Calculated properties

1. ScInN2 (P-3m1), Zn substituting for In (site 2 of 2), 1 in 9: PBE a-axis lattice constant 3.254 Å, unit-cell parameter c 15.91 Å, average distance from the dopant site to its 6 nearest neighbors 2.318 Å, ΔV$_{atom}$/V$_{atom}$ -0.927 %
2. Rb$_{3}$TaO$_{8}$ (I$\bar{4}$2m): r2SCAN V/N 16.7 Å3/atom; vs expt.: volume 16.76 Å³/atom (diffraction)